DFT results

Formula	Symmetry	System	Functional	Remark	Cell volume per atom [Å³ per atom]	measured
monoclinic HfZrTa4Mo2C6	Pm	+0.75% equibiaxial strain in (010)	PBEsol	-	12.3	-
monoclinic VCd	P21/m	-	PBEsol	-	16.7	-
monoclinic Sr2Mo3O8	C2/m	-	r2SCAN	-	13.3	-
Ti	Cccm	-	r2SCAN+SOC	-	17.2	Ti (P63/mmc): volume = 17.64 Å³/atom (diffraction)
Ni4InSn2Sb	I4/mmm	-	HSE06	-	17.6	-
monoclinic Rh7Sn3	C2/m	external pressure of 9 GPa	PET-MAD-S 1.6 (machine-learned potential)	-	14.8	-
hexagonal Zr6NiIn2	P-62m	-	GAM	-	22.0	-
KBi2NbSe6	C2/m	-	PBEsol	-	29.0	-
arsenopyrite-type rhodium diantimonide	-	-	N12	-	21.2	volume = 21.58 Å³/atom (diffraction)
rhombohedral CdZn5S6	R3	uniaxially strained by +3% along [11-20]	Stillinger-Weber (force field)	-	20.8	-
FeCo4Pd	P3m1	-	PBEsol	-	11.4	-
monoclinic FeAuAs4	P2/m	-	SevenNet-l3i5 (machine-learned potential)	doubtful: it relaxed to a cell whose proportions differ from the given one's by over 8%	18.5	-
C3Si	Pmma	+4.5% biaxial strain in the (001) plane	HSE06	-	8.5	-
tetragonal Ti2Ag3	I4/mmm	external pressure of 5 GPa	HSE06	-	16.7	-
3R-molybdenum diselenide	R3m	uniaxially strained by -1% along [0001]	PET-OMat-S+D3(BJ) (machine-learned potential)	-	19.5	-
rhombohedral cadmium sulphide	R3m	external pressure of 3 GPa	PET-MAD-S 1.6 (machine-learned potential)	-	24.2	CdS (F-43m) at ambient pressure: volume = 24.81 Å³/atom (diffraction)
NaPbRhH6	F-43m	-	AM05	-	11.1	-
cubic lithium orthotantalate	I-43m	-	HSE06	-	9.3	Li3TaO4 (C2/c): volume = 9.39 Å³/atom (diffraction)
orthorhombic aluminum antimonate	Cmcm	-	PBEsol	-	11.6	-
tetragonal Fe4Pt4Ni	I4/mmm	-	SevenNet-0 (machine-learned potential)	-	13.0	-
cubic RuRhPtAl	F-43m	-	PBEsol	-	14.1	-
Nb3W4Mo	P4/mmm	-1% uniaxial strain along [110]	PBEsol	-	16.2	-
cubic CrGa	Pm-3m	uniaxially strained by -1.6% along [111]	r2SCAN	-	14.6	unstrained CrGa (R-3m): volume = 13.78 Å³/atom (diffraction)
tetragonal SrCrFeP2	I-4m2	-	LDA	doubtful: it relaxed to a cell whose proportions differ from the given one's by over 8%	16.0	-
Hg2Cd4S3Se3	P3m1	+0.8% biaxial strain in the (0001) plane	Stillinger-Weber (force field)	-	26.6	-
orthorhombic Ti3MoAl2	Cmmm	+3% equibiaxial strain in (100)	EAM (force field)	-	18.1	-
orthorhombic ordered Mg0.4Zn0.6S	Imm2	uniaxially strained by +1% along [010]	PBEsol	-	20.6	-
stannite Cu2CdSnSe4	I-42m	-3% uniaxial strain along [100]	PBEsol	-	23.9	unstrained Cu2CdSnSe4 (I-42m): volume = 24.26 Å³/atom (diffraction)
trigonal HfSnSe4	P-3m1	+1% equibiaxial strain in (0001)	optB88-vdW	-	27.1	-
tetragonal Ni5PtAl2	I4/mmm	-	HSE06	-	11.9	-
cubic Sr2HfPtO6	Fm-3m	external pressure of 5 GPa	MACE-MPA-0 (machine-learned potential)	-	13.0	-
monoclinic MnCo4Pt	P2/m	-	MACE-MPA-0 (machine-learned potential)	-	12.4	-